TlGaTe2 [I4/mcm] (-4.5% uniaxial strain along [001]) was studied in DFT-PBEsol, where its E_strain equals 11.85 meV/atom and its uniaxial stress σ (positive in tension) equals -2.824 GPa.
MnHfSr2O6 [I4/m, tetragonal] was studied in DFT-PBEsol, where its heat of formation equals -2.9 eV atom⁻¹.
Within PW91, CdO [Fm-3m, cubic] is found to have a G_VRH of 52.90 GPa, a Young's modulus E in the Hill approximation of 140.1 GPa, a second-order elastic constant C11 of 205.8 GPa, a second-order elastic constant C12 of 96.82 GPa, a second-order elastic constant C44 of 51.86 GPa and a Poisson's ratio (Hill) of 0.325.
Within PET-OMat-S (machine-learned potential), InLiTe2 [R3m, rhombohedral] is found to have a bulk modulus B of 20 GPa.
MnCoAsBr [P3m1] (at 4 GPa) was studied in DFT-PBEsol, where its near-Fermi-level density of states (DOS, window half-width ≈ 0.2 eV) equals 0.690 states/eV per atom, its average Fermi velocity equals 2.343 10⁵ m/s, its spin polarisation near the Fermi level equals -22.24 % and its highest spin moment of any atom equals 2.804 μB.
2H-SnS2 [P-3m1] (-1% biaxial strain in the (0001) plane) was studied in PBE+D3(BJ), where its computed band gap equals 1.2 eV. Experimentally, unstrained SnS2 (P-3m1) has a band gap of 2.2 eV (298 K, direct).
In4GaAlN6 [P3m1] (+2% uniaxial strain along [11-20], other dimensions held) was studied in GFN1-xTB (tight binding), where its E_strain equals 2.428 meV/atom and its uniaxial stress σ (positive in tension) equals 2.435 GPa.
Ti2SrSnO6 [P4mm, tetragonal] was studied in PBE+U (remark: doubtful), where its m_h* (harmonic average over directions) equals 0.738 m_e.
Within DFT-PBEsol, a free-standing 2D crystal of Pt2SnSe6 (biaxial in-plane strain ε = +0.5%) is found to have an E_strain of 0.514 meV/atom and a mean in-plane stress (σ_xx + σ_yy)/2 (negative in compression) of 0.438 N/m.
TiSnO3 [Amm2, orthorhombic] (in the unit cell of GeTiO3) was studied in PBE0, where its computed smallest valence-to-conduction band gap at the same k-point equals 3.514 eV.
wurtzite AlN [P63mc, hexagonal] (-0.8% [11-20] uniaxial strain) was studied in PET-MAD-S 1.6 (machine-learned potential), where its mean atomic volume equals 10 Å^3/atom. In experiments on unstrained AlN (P63mc), the volume is 10.43 Å³/atom (diffraction).
Within DFT-PBEsol, TaTiSr2O6 [P4/mmm, tetragonal] (applied [110]–[001] shear of +4.5%) is found to have a near-Fermi-level density of states (DOS, window half-width ≈ 0.2 eV) of 0.200 states/eV per atom, an E_strain of 6.610 meV/atom and a shear stress of 3.805 GPa.
LuS [F-43m] was studied in PET-OMAD-S (machine-learned potential), where its heat of formation equals -1.5 eV atom⁻¹. When LuS (Fm-3m) is measured, the formation enthalpy is -416.6 kJ/mol (powder, 298 K, Knudsen effusion mass spectrometry with Gibbs-Duhem integration).
Hg3AsSe4I [P63mc, hexagonal] (under an applied pressure of 4.5 GPa) was studied in RPBE (remark: doubtful: the k-points may have missed a band edge, or a crossing of bands), where its electron band mass equals 0.16 m_e.
Within PBEsol+SOC, A15 OsCr3 is found to have a computed band gap of 0.0 eV. When it is measured, the band gap is 0 eV (A15, a metal, no gap).
ZnMnAsF [P3m1, trigonal] (under an applied pressure of 6 GPa) was studied in DFT-PBE, where its magnetic moment per atom equals 1.2 μB/atom.
Within DFT (LDA), TaVSi4 [P2] (+2% biaxial strain in the (100) plane, other dimensions held) is found to have a mean nearest-neighbour distance of 2.528 Å, a min. Si–1NN distance of 2.482 Å and a first-shell Si bond distance (max.) of 3.278 Å.
KLaSn2O6 [P4/mmm] (+2.4% biaxial strain in the (001) plane) was studied in DFT-r2SCAN (remark: doubtful), where its E_strain equals 14.45 meV/atom.
SnHfO4 [P2/c, monoclinic] (biaxially strained by -3.6% in the (010) plane) was studied in mBJ, where its electron band mass equals 0.60 m_e.
LiBiWO6 [Imma] was studied in HSE06@PBE, where its computed smallest valence-to-conduction band gap at the same k-point equals 2.910 eV.
Within GLLB-SC, a free-standing 2D crystal of ordered W0.5Mo0.5S1.5Se0.5 (uniaxial ΔL/L_0 = -0.8% along the in-plane direction orthogonal to a shortest lattice vector) is found to have an electron band mass of 0.39 m_e.
Within DFT-PBE, zeta phase Zn13Fe (biaxially strained by -1% in the (001) plane) is found to have a mean atomic volume of 14 Å^3/atom. In experiments on unstrained Zn13Fe (C2/m), the volume is 14.66 Å³/atom (293 K, diffraction).
Within DFT (LDA), Pt2Mo-type Ni2V is found to have a mean atomic volume of 11 Å^3/atom. As measured, it has a volume of 11.57 Å³/atom (diffraction).
W2Se3S [Cm] (-3% biaxial strain in the (100) plane) was studied in optB88-vdW, where its m_h* (harmonic average over directions) equals 1.055 m_e, its E_strain equals 28.45 meV/atom and its average in-plane stress (σ_xx + σ_yy)/2 (tensile > 0) equals -7.667 GPa.